Simulation summary

WS$_{2}$:Nb (N_Nb = 10^20.27 cm⁻³, T$_{growth}$ = 900 °C, anion share = 0.8) was studied in VASP (PBEsol) (remark: in holes, at the solubility limit), where its log10 of the doping limit per cubic centimeter equals 20.81.
In the lab, CuAl2 (I4/mcm) shows a bulk modulus of 117 GPa (powder, equation of state fit). fluorite-type CuAl2 (Fm-3m) was studied in DFT (r2SCAN), where its bulk elastic modulus equals 108 GPa.
The (0001) surface plane of PbMgGe$_{2}$Cl$_{14}$ (P$\bar{3}$1c) was studied in r2SCAN+rVV10, where its electron affinity (semilocal DFT) equals 6.30 eV and its ionization potential (semilocal DFT) equals 8.38 eV.
CsHf2N3 (P-3m1) was studied in r2SCAN+rVV10, where its net magnetization equals 0.0 Bohr magnetons per atom.
CaPtH6 (R-3m) was studied in DFT (r2SCAN), where its crystallographic density D$_{x}$ equals 5.38 g/cm^3 and its cohesive energy per atom equals 3.18 eV/atom.
Within VASP (PBEsol with hybrid band edges), InSe:P (N_P = 10^18.1 cm⁻³, T$_{growth}$ = 650 °C, anion share = 1) is found to have a log₁₀ of the hole density in cm⁻³ of 15.21.
ThCr2Si2-type BaPd$_{2}$As$_{2}$ was studied in r2SCAN+rVV10, where its V/N equals 21 A^3/atom.
Within r2SCAN+rVV10, Zr11Te8 (C2/m) is found to have a K$_{0}$ of 50 GPa, a shear modulus G of 29 GPa and a Young's modulus of elasticity of 73 GPa.
Within DFT-PBE, the HO-Si(NH)-O-Si-CH$_{3}$ dimer structure (ε = +1.5%) is found to have a strain and crowding energy E$_{strain}$+crowding of 0.66 eV per dimer.
The (100) surface plane of B1 LaN was studied in DFT-PBE, where its IP equals 2.9 eV.
Within hybrid DFT (HSE06), AgAuI2 (Ibam) is found to have a calculated minimum direct band gap of 2.48 eV.
Au in Cu at 410 °C and −1.5 GPa was studied in VASP (PBE) (remark: positive pressure is hydrostatic tension), where its solute relaxation volume (ΔV$_{rel}$) equals 7.40 Å³, its attempt frequency (ν*) equals 2.25 THz, its solute diffusion activation energy equals 1.85 eV and its log10 of the impurity diffusion coefficient in cm² s⁻¹ equals -15.96.
Within our DFT code (r2SCAN, Freysoldt), Se in Al48N48 at +1.8% strain is found to have a depth of the (+/−) charge transition level of -0.0911 eV and a defect photoionization energy of 0.522 eV.
Within DFT-PBE, intermetallic SrAgSn (Pnma) is found to have a crystallographic density D$_{x}$ of 6.27 g/cm^3, an energy relative to competing phases of -40 meV per atom, a cohesive energy per atom of 2.95 eV/atom and a density of states at the Fermi level of 0.60 per eV per atom.
La2TeBr2 (P-3m1) was studied in vdW-DF3-opt2, where its crystallographic density D$_{x}$ equals 5.57 g/cm^3 and its density of states at the Fermi level equals 0.575 per eV per atom.
Within VASP (PBEsol with hybrid band edges), BAs, doped with 10^19.2 cm⁻³ Be, grown at 725 °C with anion share 1 and 10^−3.5 bar of hydrogen, annealed at 575 °C is found to have a log₁₀ of the hole density in cm⁻³ of 19.20 and a μ − μ$_{sat}$ of 0.195 eV.
Within VASP (PBEsol, Makov-Payne), Sn in Al22Ga26N48 at −1% strain is found to have a depth of the (+/−) charge transition level of -0.271 eV, a correlation energy U of the defect center of 0.625 eV and a defect photoionization energy of 0.950 eV.
Within DFT (r2SCAN), intermetallic Mg$_{5}$Co (P6$_{3}$/mmc) is found to have a formation energy per atom of 0.2 eV/atom.
GaAs:Be (N_Be = 10^19.85 cm⁻³, T$_{growth}$ = 850 °C, anion share = 0.5) was studied in HSE (33% exact exchange) defect energies in mass action (remark: in holes, at the solubility limit), where its log10 of the doping limit per cubic centimeter equals 20.03.
the nickel boride Ni$_{7}$B$_{3}$ (P6$_{3}$mc) was studied in DFT (r2SCAN), where its V/N equals 9 A^3/atom.
Within DFT (r2SCAN), ordered Ba$_{0.75}$Sr$_{0.25}$O (Pm$\bar{3}$m) is found to have a net magnetization of 0.0 Bohr magnetons per atom.
Experiment gives DyMg3 (Fm-3m) a volume of 24.27 Å³/atom (diffraction). intermetallic DyMg$_{3}$ (Fm$\bar{3}$m) was studied in DFT (r2SCAN), where its V/N equals 24 A^3/atom.
Within r2SCAN+rVV10, the sodium thorium telluride Na$_{2}$ThTe$_{3}$ (C2/m) is found to have a V/N of 33 A^3/atom.
C14 LuMg2 (P63/mmc) was studied in DFT (r2SCAN), where its crystallographic density D$_{x}$ equals 5.01 g/cm^3, its energy relative to competing phases equals -13 meV per atom, its cohesive energy per atom equals 2.63 eV/atom and its density of states at the Fermi level equals 0.76 per eV per atom.